InIr4Y5 (P4/mmm) by r²SCAN -> unit-cell parameter a 3.354 angstrom, lattice parameter c 18.92 angstrom
BaSI (C2/m), (010) surface, 9.5 Å film by HSEsol+SOC -> calculated minimum direct band gap 2.529 eV
GeSbTa (P4/nmm) by HISS+SOC -> DOS near EF (about ±0.2 eV) 0.217 states/eV per atom
AsCoFe (P-62m), Ru atom occupying a Fe lattice site (Ru_Fe), site fraction 1/9 by PET-OMat-S (machine-learned potential) -> substitution energy E_sub -0.03 eV
zircon-type scandium orthovanadate by vdW-DF3-opt2 -> calculated largest eigenvalue gap in the neighborhood of the Fermi level 2.627 eV, calculated electronic gap between occupied and empty levels 2.627 eV [observed: optical gap 3.49 eV (77 K, lowest band of the luminescence excitation spectrum)]
La5YP2S4 (P1) by N12 -> DOS near EF (about ±0.4 eV) 0.594 states/eV per atom
AsBa3Na3Sb2 (P-62m) by r²SCAN -> mean atomic volume 34.0 Å^3/atom
triplatinum tetroxide (Pm-3n) by HSE06 -> DOS near EF (about ±0.4 eV) 0.336 states/eV per atom
(1 0 0) CaIrRuSi2 surface (I-4m2), d_slab = 6.2 Å by r²SCAN -> DOS near EF (about ±0.2 eV) 0.571 states/eV per atom
AlIr3V2 (P4/mmm), Sn atom occupying an Al lattice site (Sn_Al), site fraction 1/4 by r²SCAN -> unit-cell parameter a 2.801 angstrom, lattice parameter c 10.64 angstrom, average distance from the dopant site to its 12 nearest neighbors 2.725 angstrom, per-atom volume change ΔV/V0 2.281 %
Ag7Cu3 (P4mm), (110) surface, 8.0 Å film by PBEsol -> work function φ 4.47 eV
CdHg2Mg2S4Se (Imm2) by r²SCAN -> mean atomic volume 20.3 Å^3/atom
(1 0 0) CaGa2Ni2 surface (P4/nmm), d_slab = 6.2 Å by r²SCAN -> mean nearest-neighbour (NN) spacing 2.458 angstrom, slab thickness between the outermost nuclei 4.335 angstrom, smallest interatomic separation 2.269 angstrom
(1 1 0) Ba3LaMg4 surface (P4/mmm), d_slab = 5.9 Å by r²SCAN -> calculated bandgap energy 0.00 eV
triiron tetraselenide (R-3), S atom occupying a Se lattice site (S_Se) (4-fold site), site fraction 1/16 by PBEsol (remark: doubtful: the average over energy may be far from the value at the Fermi level itself, and can even change the other way) -> DOS near EF (about ±0.4 eV) 0.695 states/eV per atom, spin polarization ratio near the Fermi energy 9.19 %
H2O6P2Zr, N atom occupying an O lattice site (N_O) in a sheet, site fraction 1/18 by r²SCAN -> calculated largest eigenvalue gap in the neighborhood of the Fermi level 2.764 eV, calculated electronic gap between occupied and empty levels 1.544 eV
AlCaGaZn2 (I-4m2) by PET-OMat-S (machine-learned potential) -> single-crystal elastic constant C44 35.36 GPa, Hill-averaged Poisson ratio 0.304, isotropic aggregate VP 4.455 km/s, transverse sound velocity vt of the polycrystalline aggregate 2.362 km/s, Debye temperature (elastic) 292.4 K
NiPt (P2/m), neutral Pt-on-Ni antisite (next to 6 Ni and 6 Pt), 36-atom cell by PBEsol -> DOS near EF (about ±0.4 eV) 1.482 states/eV per atom, spin polarization ratio near the Fermi energy -36.33 %, total magnetization of the cell 17.08 μB, largest atomic spin magnetic moment 0.748 μB
Ta3Au2 (I4/mmm) by r2SCAN+SOC -> DOS near EF (about ±0.2 eV) 0.588 states/eV per atom
O3S5Sc4Sr2 (Amm2) by HSE06 -> calculated bandgap energy 2.18 eV
I3Ni (R-3) by HSE06+D3(BJ) (remark: doubtful: it includes the strain energy of another functional's geometry) -> E_form -0.62 eV per atom
HfMnAu4 (P4/mmm), (101) surface, 9.6 Å film by r²SCAN -> work function φ 4.77 eV
YWO4 (C2/c) by r²SCAN -> smallest interatomic separation 1.845 angstrom
ZrNbGa (P4/nmm) by r²SCAN -> DOS near EF (about ±0.4 eV) 0.764 states/eV per atom